DFT results

r2SCAN0 predicts that CrB-type YSi has an E_f of -0.91 eV per atom. In the lab, YSi (Cmcm) shows a formation enthalpy of -135 kJ/mol (298 K). PBEsol predicts that wurtzite GaN (remark: of the electrons alone, at long wavelengths) has a refractive index of 2.43 and an optical birefringence of 0.0378. In experiments on GaN (P63mc), the refractive index is 2.33 (hexagonal, at 1240 nm, at 1 eV). AM05 predicts that FeSb2O4 (P42/mbc) has an average volume per atom of 15.2 A^3/atom. Experiment gives FeSb2O4 (P42/mbc) a volume of 15.58 Å³/atom (diffraction). RPBE predicts that rhombohedral CsGeBr3 (remark: it relaxed far from the starting structure) has an E_f of -1.15 eV per atom.